Computed values

crystal & space group & case & method & result & experiment \\
\hline
hcp Y & P63/mmc & at 2 GPa & WC & electronic DOS in a window of about ±0.2 eV centered on the Fermi energy 1.951 states/eV per atom; average Fermi velocity 2.581 10⁵ m/s & - \\
2H-copper scandium oxide & - & - & WC & V/N 12.6 A^3/atom & volume 12.79 Å³/atom (250 K, diffraction) \\
Pb4Sn3Te7 & C2/m & +1% uniaxial strain along [100] & MACE-MPA-0 (machine-learned potential) & V/N 34.5 A^3/atom & - \\
Ba$_2$SiVS$_6$ & P-3m1 & - & LDA & net magnetization 0.10 μB per atom & - \\